DFT results

## Ag1 Al2 Sb1 Sn2 (space group P-6m2), at 1.5 GPa
PBE+D3 results
remark: doubtful
N(E) within ~0.2 eV of E_F: 0.338 states/eV per atom

## Mo1 N2 Ti3 (space group Imm2)
LDA results
remark: doubtful: the average over energy may be far from the value at the Fermi level itself, and can even change the other way
N(E) within ~0.2 eV of E_F: 0.723 states/eV per atom

## Pt1 Te4 V1 (space group P2/m)
LAK results
N(E) within ~0.2 eV of E_F: 0.392 states/eV per atom
DOS spin polarization near E_F: 16.95 %
maximum local spin moment: 1.868 Bohr magnetons

## Ga5 S2 Te3 (space group I4/mmm)
LDA results
N(E) within ~0.2 eV of E_F: 0.354 states/eV per atom

## N5 W3 Zr2 (space group R-3m), at 20 GPa
PBEsol results
N(E) within ~0.2 eV of E_F: 0.405 states/eV per atom

## Ge1 Ir2 Pt2 Si3 (space group Pm)
PBEsol results
N(E) within ~0.2 eV of E_F: 0.152 states/eV per atom

## Fe1 In1 O3 (space group R-3c)
PBEsol results
N(E) within ~0.2 eV of E_F: 0.599 states/eV per atom
DOS spin polarization near E_F: -48.35 %
maximum local spin moment: 2.193 Bohr magnetons

## Ga1 Mg6 Sb1 (space group P-6m2), on the lattice of In6GaSb
LDA+SOC results
N(E) within ~0.2 eV of E_F: 0.467 states/eV per atom

## cubic SRO, at 5 GPa
PBE results
remark: doubtful
N(E) within ~0.2 eV of E_F: 0.540 states/eV per atom
DOS spin polarization near E_F: 4.39 %

## Ga1 O2 Se2 V1 (space group P-6m2)
PBE+D3(BJ) results
remark: doubtful
N(E) within ~0.2 eV of E_F: 0.432 states/eV per atom

## C2 N3 Ti5 (space group I4/mmm), +1% biaxial strain in the (110) plane
optB86b-vdW results
N(E) within ~0.2 eV of E_F: 0.347 states/eV per atom

## lanthanum tristannide (LaSn3) (space group Pm-3m), on the lattice of LaPb3
PBE results
remark: doubtful
N(E) within ~0.2 eV of E_F: 0.641 states/eV per atom
avg. Fermi velocity v_F: 5.395 10⁵ m/s

## Mn2 N2 Ni3 Pd3 (space group P4mm), -0.8% uniaxial strain along [001]
PBE results
N(E) within ~0.2 eV of E_F: 0.658 states/eV per atom
DOS spin polarization near E_F: -44.01 %
maximum local spin moment: 4.167 Bohr magnetons
total energy per atom referenced to zero strain: 0.533 meV per atom
axial stress under uniaxial loading (tensile positive): -1.449 GPa

## SnSiNSb (space group P3m1), at 2 GPa
LDA results
N(E) within ~0.2 eV of E_F: 0.158 states/eV per atom
avg. Fermi velocity v_F: 4.683 10⁵ m/s

## La1 Si2 Ti1 (space group Pmn21), +1% biaxial strain in the (001) plane
LDA results
N(E) within ~0.2 eV of E_F: 0.675 states/eV per atom
total energy per atom referenced to zero strain: 2.743 meV per atom
avg. in-plane stress (+ = tension): 2.261 GPa

## Mo1 N4 Nb1 Ti2 (space group P4/mmm), at 4 GPa
PBEsol results
N(E) within ~0.2 eV of E_F: 0.523 states/eV per atom

## Cu1 Pd1 Sn8 (space group C222), on the lattice of PdAuSn8
LDA results
N(E) within ~0.2 eV of E_F: 0.428 states/eV per atom

## Co2 Cu1 Ti1 (space group P3m1)
r2SCAN results
N(E) within ~0.2 eV of E_F: 0.617 states/eV per atom
avg. Fermi velocity v_F: 3.437 10⁵ m/s
DOS spin polarization near E_F: -28.10 %
maximum local spin moment: 1.898 Bohr magnetons

## Fe2 Pt2 Sb1 Sn1 (space group R3m)
PBEsol results
N(E) within ~0.2 eV of E_F: 1.294 states/eV per atom
DOS spin polarization near E_F: -70.28 %
maximum local spin moment: 3.050 Bohr magnetons

## PdTaNbS6, sheet, +1% biaxial strain in its plane
PW91 results
N(E) within ~0.2 eV of E_F: 0.144 states/eV per atom
total energy per atom referenced to zero strain: 2.277 meV per atom
average in-plane stress σ_2D (+ tensile, − compressive): 1.054 N/m

## face-centered cubic ruthenium metal
r2SCAN+rVV10 results
N(E) within ~0.2 eV of E_F: 1.028 states/eV per atom
E − E_hcp: 134.3 meV per atom

## Hg1 Pb1 Se1 Te1 (space group P4/mmm), at 6 GPa
PBE results
N(E) within ~0.2 eV of E_F: 0.228 states/eV per atom
avg. Fermi velocity v_F: 7.835 10⁵ m/s

## N2 Ti1 Zr1 (space group R-3m), +3% biaxial strain in the (0001) plane, other dimensions held
PBEsol results
N(E) within ~0.2 eV of E_F: 0.386 states/eV per atom
total energy per atom referenced to zero strain: 34.42 meV per atom
avg. in-plane stress (+ = tension): 16.55 GPa

## cubic perovskite BaNbO3 (space group Pm-3m)
AM05 results
N(E) within ~0.2 eV of E_F: 0.242 states/eV per atom
VRH shear modulus G: 101.9 GPa
E_VRH: 257.5 GPa
elastic stiffness coefficient c11: 354.5 GPa
elastic stiffness coefficient c12: 95.71 GPa
elastic stiffness coefficient c44: 86.76 GPa

## ReWSe2Te2 (space group P-6m2)
PBE results
N(E) within ~0.2 eV of E_F: 0.422 states/eV per atom

## Ga2 Ge1 Sn1 Ti2 (space group P4mm), -3.6% biaxial strain in the (001) plane
revPBE results
N(E) within ~0.2 eV of E_F: 0.511 states/eV per atom

## LiNi3Cu3Ga (space group Amm2), on the lattice of LiNi3Cu3Sn
r2SCAN results
N(E) within ~0.2 eV of E_F: 0.552 states/eV per atom

## N2 Ta1 V1 (space group P3m1)
r2SCAN results
N(E) within ~0.2 eV of E_F: 0.337 states/eV per atom
avg. Fermi velocity v_F: 2.872 10⁵ m/s

## Au1 Pd3 (space group Pm-3m), on the lattice of AuAg3
PBEsol results
N(E) within ~0.2 eV of E_F: 1.392 states/eV per atom

## Sb1 Zn2 (space group P4/nmm)
PW91 results
N(E) within ~0.2 eV of E_F: 0.360 states/eV per atom

## Pt2 S1 Se1 (space group P-6m2), on the lattice of Ni2SSe
PBEsol results
N(E) within ~0.2 eV of E_F: 0.407 states/eV per atom

## Fe1 Ni3 (space group Pmmn)
PBEsol results
N(E) within ~0.2 eV of E_F: 0.874 states/eV per atom
DOS spin polarization near E_F: -60.83 %
maximum local spin moment: 2.720 Bohr magnetons
energy relative to the P2/m phase: -34.76 meV per atom
experimental value: Fe1 Ni3 (Pm-3m): ordered moment 2.75 μB (for Fe, neutron diffraction)